DFT results

When NiAs-type MnSe (+1% uniaxial deformation along [1-100], cell otherwise fixed) is calculated with PET-OMat-S (machine-learned potential) (remark: without LO-TO splitting), the highest optical phonon frequency at Γ is 187 cm⁻¹.
We ran SevenNet-0 (machine-learned potential) on ordered Ta0.25Nb0.75WMo (space group Cm, monoclinic) (remark: without LO-TO splitting) and found that its highest optical phonon frequency at Γ is 201 cm⁻¹.
Experiment gives unstrained CuGaO2 (rhombohedral delafossite, R-3m) a highest zone-centre phonon of 729 cm⁻¹ (Raman spectroscopy). We ran PBEsol+D3(BJ) on 2H delafossite CuGaO2 (-1.5% biaxial strain parallel to (0001)) (remark: without LO-TO splitting) and found that its highest optical phonon frequency at Γ is 786 cm⁻¹.
When ordered In0.5Ga0.5S (space group R3m, rhombohedral) is calculated with PBE+D3 (remark: without LO-TO splitting), the highest optical phonon frequency at Γ is 322 cm⁻¹.
When ordered Mg0.5Zn0.5Te (space group Pmc21, orthorhombic) is calculated with DFT (PBE) (remark: without LO-TO splitting), the highest optical phonon frequency at Γ is 250 cm⁻¹.
We ran PBE+D3(BJ) on IrTe2 (space group P-3m1) (remark: without LO-TO splitting) and found that its highest optical phonon frequency at Γ is 177 cm⁻¹.
We ran DFT-LDA on a two-dimensional (2D) nanosheet of MoTe2 (both in-plane lattice constants changed by +4%) (remark: without LO-TO splitting) and found that its highest optical phonon frequency at Γ is 293 cm⁻¹.
We ran PET-OMat-S (machine-learned potential) on ZnPbS2 (space group P4/mmm, tetragonal) (remark: without LO-TO splitting) and found that its highest optical phonon frequency at Γ is 213 cm⁻¹.
When Pt2SbAs (space group P-6m2) is calculated with DFT (PBEsol) (remark: without LO-TO splitting), the highest optical phonon frequency at Γ is 192 cm⁻¹.
We ran DFT (PBEsol) on ordered In0.75Al0.25P0.75As0.25 (space group P3m1, trigonal) (using the Ga3AlP3As cell parameters) (remark: without LO-TO splitting) and found that its highest optical phonon frequency at Γ is 504 cm⁻¹.
We ran DFT-LDA on ordered Sn0.25Ge0.5Si0.25O2 (space group Cmm2, orthorhombic) (remark: without LO-TO splitting) and found that its highest optical phonon frequency at Γ is 856 cm⁻¹.
We ran vdW-DF-C09 on SrPbBr4 (space group P4/nmm, tetragonal) (remark: without LO-TO splitting) and found that its highest optical phonon frequency at Γ is 163 cm⁻¹.